Task: estimate the r2SCAN+rVV10 result for tetragonal Be3Te2Cl2 (space group I-42d).
Answer: enthalpy of formation -0.94 eV per atom

Q: What does r2SCAN meta-GGA give for tetragonal Sn2Ga2Ir3 (space group I4/mmm)?
A: The mass per unit volume is 13.51 g/cm^3, the E_hull (compound itself excluded from the hull) is 151 meV/atom, the cohesive energy (E_coh) is 5.02 eV per atom and the N(E_F) is 0.36 per eV per atom.

Task: estimate the VASP (HSE06 on PBE+U geometries) result for Hg-doped Al16Ga14In6N36.
Answer: temperature of the DLTS peak 503 K, PL emission energy 2.01 eV and radiative electron-capture coefficient C_n 0.188 10⁻¹³ cm³/s

Task: estimate the r2SCAN+rVV10 result for Ni3GeTe2 (space group P63/mmc).
Answer: magnetic moment per atom 0.00 μB/atom

Q: What does HSE (33% exact exchange) defect energies in mass action give for SnSe grown at 520 °C (anion share 1) with Na at a doping level of 10^19.58 cm⁻³?
A: The log₁₀ of the free-hole density n_h in cm⁻³ is 19.60, the log₁₀ of the concentration of compensating charges in cm⁻³ is 15.72 and the thermodynamic supersaturation is -0.0298 eV.

Task: estimate the r2SCAN+U result for tetragonal zinc chromate(VI) (ZnCrO4) (space group I-4).
Answer: calculated min. direct gap 2.87 eV

Q: What does r2SCAN meta-GGA give for trigonal Al2Cs2Sb2O7 (space group P-3m1)?
A: The volume per atom is 19.6 Å^3/atom.

Task: estimate the VASP (PBEsol) result for Mg- and O-doped GaSb (N_Mg = 10^19 cm⁻³, N_O = 10^17.5 cm⁻³, T_growth = 550 °C, anion share = 0.5).
Answer: log₁₀ of the free-hole density n_h in cm⁻³ 19.37, log₁₀ of the concentration of compensating charges in cm⁻³ 13.61 and thermodynamic supersaturation 1.32 eV

Q: What does r2SCAN meta-GGA give for rhombohedral GdCsO2 (space group R3m)?
A: The mass per unit volume is 6.97 g/cm^3, the E_hull (compound itself excluded from the hull) is 27 meV/atom and the cohesive energy (E_coh) is 5.38 eV per atom.

Task: estimate the r2SCAN meta-GGA result for monoclinic Cu3Bi3Tl2S7 (space group Cm).
Answer: enthalpy of formation -0.37 eV per atom

Task: estimate the HSE06 hybrid DFT result for tetragonal TaRhO4 (space group I4_1md).
Answer: calculated E_g 2.75 eV

Task: estimate the r2SCAN meta-GGA result for tetragonal ordered Mg0.8Zn0.2O (space group I4/m).
Answer: electronic dielectric permittivity ε_el (r2SCAN meta-GGA) 3.31

Task: estimate the r2SCAN meta-GGA result for the (10-11) surface of hexagonal ZnNi2Mg3Ac3 (space group P-62m) (nonmagnetic calculation).
Answer: work function 3.00 eV

Task: estimate the r2SCAN meta-GGA result for trigonal Al4MgAs4 (space group P-3m1).
Answer: magnetic moment per atom 0.00 μB/atom

Task: estimate the r2SCAN meta-GGA result for tetragonal Rb2CF6 (space group P-4).
Answer: mass per unit volume 3.02 g/cm^3, E_hull (compound itself excluded from the hull) 42 meV/atom and cohesive energy (E_coh) 3.95 eV per atom

Task: estimate the r2SCAN meta-GGA result for orthorhombic NiSrGe (space group Pnma).
Answer: volume per atom 22.5 Å^3/atom
In the lab, NiSrGe (Pnma) shows a volume of 22.71 Å³/atom (293 K, diffraction).